monoclinic Al$_{3}$Ga$_{2}$Sb$_{5}$ (100) (C2), 14.6 Å thick film by PET-OMAD-S (machine-learned potential) => surface energy per unit area 0.82 J m⁻²
In3Ga5Te2Se2S4 (P3m1) by LDA+SOC (remark: doubtful: it includes the strain energy of another functional's geometry) => formation enthalpy -0.46 eV/atom
brookite titania (010), 9.2 Å thick film by PBEsol => electron affinity 5.29 eV [experiment: TiO2 (phase not stated): electron affinity = 3.9 eV]
rhombohedral Bi$_{2}$GeTe$_{4}$ (R$\bar{3}$m), isolated sheet, 2 layers thick by rVV10 => IP 4.96 eV
rhombohedral BaBiHfSb (11$\bar{2}$0) (R3m), 4.4 Å thick film by optB88-vdW (remark: doubtful: it includes the strain energy of another functional's geometry) => surface energy per unit area 0.60 J m⁻²
trigonal InPtY (P31m) by r2SCAN => a 7.643 angstrom, length of lattice vector c 3.862 angstrom
tetragonal N$_{2}$ScY (110) (P4/mmm), 7.0 Å thick film by LDA => electron affinity 3.50 eV
monoclinic hafnium zirconate (HfZrO$_{4}$) (P2$_{1}$), (100) facet, 15.3 Å thick film by PBE0@PBE => theoretical band-gap energy 6.09 eV
cubic barium silicide, Sb$_\text{Si}$ center, 1 out of 16 by PBE => substitution energy E$_{sub}$ 0.03 eV
PtZn, (001)-oriented film, about 7 Å thick, with mercury in place of the outermost platinum by PW91 (remark: doubtful) => density of electronic states g(E) within roughly 0.2 eV on either side of the Fermi level 0.464 states/eV per atom
orthorhombic MoS$_{8}$TiVW (Pmm2) by PBE+D3(BJ) (remark: doubtful: the average over energy may be far from the value at the Fermi level itself, and can even change the other way) => density of electronic states g(E) within roughly 0.4 eV on either side of the Fermi level 0.486 states/eV per atom
cubic CSi$_{7}$ (P$\bar{4}$3m) by PBE => theoretical band-gap energy 0.00 eV
tetragonal Bi$_{4}$CdS$_{8}$Zn (I$\bar{4}$) by PBE+D3 => formation enthalpy -0.49 eV/atom
orthorhombic Ir$_{2}$Si$_{2}$TaZr (Pmn2$_{1}$) by PW91 (remark: doubtful: it includes the strain energy of another functional's geometry) => formation enthalpy -0.94 eV/atom
tetragonal BaSi$_{4}$Sr (I$\bar{4}$m2) by PBEsol => a 4.487 angstrom, length of lattice vector c 13.90 angstrom, mass density 4.003 g cm⁻³, mean NN distance 2.630 angstrom, shortest interatomic distance 2.305 angstrom
2H-elemental silicon (0001), H-passivated thin film, t = 19.1 Å by SCAN => IP 4.70 eV
rock-salt CdS (Fm-3m), (110) surface, 5.7 Å film by r2SCAN => work function Φ 4.87 eV [experiment: CdS (P63mc): work function = 4.7 eV]
rhombohedral Co$_{4}$Fe$_{2}$InSb (R$\bar{3}$m), Al$_\text{In}$ center, 1 out of 4 by PBE => a 4.221 angstrom, length of lattice vector c 20.63 angstrom, doped-site bond distance d$_{avg}$, averaged over the 14 nearest neighbours 2.684 angstrom, change in cell volume per atom -1.623 %
rhombohedral C$_{2}$HfSi (11$\bar{2}$0) (R3m), 6.6 Å thick film by PBE => electron affinity 2.98 eV
orthorhombic B$_{2}$CoFe (100) (Pmn2$_{1}$), 9.0 Å thick film by PBE => density of electronic states g(E) within roughly 0.2 eV on either side of the Fermi level 0.584 states/eV per atom, spin polarization ratio near the Fermi energy -52.87 %, maximum local spin moment 2.175 Bohr magnetons
α-germanium (111), H-passivated thin film, t = 19.7 Å by PBEsol => electron affinity 4.07 eV
MgZnO2 (P3m1), (11-20) surface, 9.8 Å film by optB86b-vdW => IP 5.90 eV
tetragonal AlCr$_{4}$CuS$_{8}$ (I$\bar{4}$m2) by B3LYP => theoretical maximum gap around the Fermi energy 1.897 eV, theoretical energy gap between occupied and unoccupied states 1.897 eV, maximum local spin moment 3.050 Bohr magnetons [experiment: AlCr4CuS8 (orthorhombic distorted breathing pyrochlore, Imm2): ordered moment = 2.2 μB (for Cr, 2 K, powder neutron diffraction)]
rhombohedral lutetium(III) sulfide (Lu$_{2}$S$_{3}$) (R$\bar{3}$c) by r2SCAN => static dielectric constant ε$_{0}$ 14.9
orthorhombic MoO$_{9}$W$_{2}$ (Cmmm) by PBEsol (remark: doubtful: the gap is so narrow that the bands may be inverted) => electron effective mass m* 0.23 m0
monoclinic GeMgO$_{2}$ (Pm) by PBEsol => a 5.324 angstrom, unit-cell parameter b 3.153 angstrom, mass density 3.854 g cm⁻³, mean NN distance 1.907 angstrom, lattice parameter β (conventional cell) 91.10 deg, average distance from Mg to its 3 nearest neighbors 1.934 angstrom
WSTe (R3m), sheet, 2 layers by PBE (remark: doubtful) => electron affinity 5.66 eV
trigonal Al$_{4}$As$_{5}$In$_{2}$P (P3m1), Si$_\text{Al}$ center (next to 2 Al, 3 As and 3 P), 1 out of 12 by PBEsol => density of electronic states g(E) within roughly 0.4 eV on either side of the Fermi level 0.330 states/eV per atom
In6Al (C2/m), (100) surface, 11.7 Å film by PET-MAD-S 1.6 (machine-learned potential) => surface energy per unit area 0.35 J m⁻²
orthorhombic N$_{3}$Sc$_{2}$Y (010) (Immm), 9.4 Å thick film by PBE => electron affinity 3.16 eV
SnGe7Se5Te2S (Pm) by rev-vdW-DF2 => mass density 5.459 g cm⁻³, mean NN distance 2.615 angstrom, a 8.813 angstrom, unit-cell parameter b 3.996 angstrom, length of lattice vector c 12.13 angstrom, lattice parameter β (conventional cell) 111.2 deg
cubic gold (Au) (Fm$\bar{3}$m), (111) facet, 11.8 Å thick film by PBEsol => surface energy per unit area 1.01 J m⁻² [experiment: Au (Fm-3m): mean surface energy = 1.39 J/m² (polycrystal)]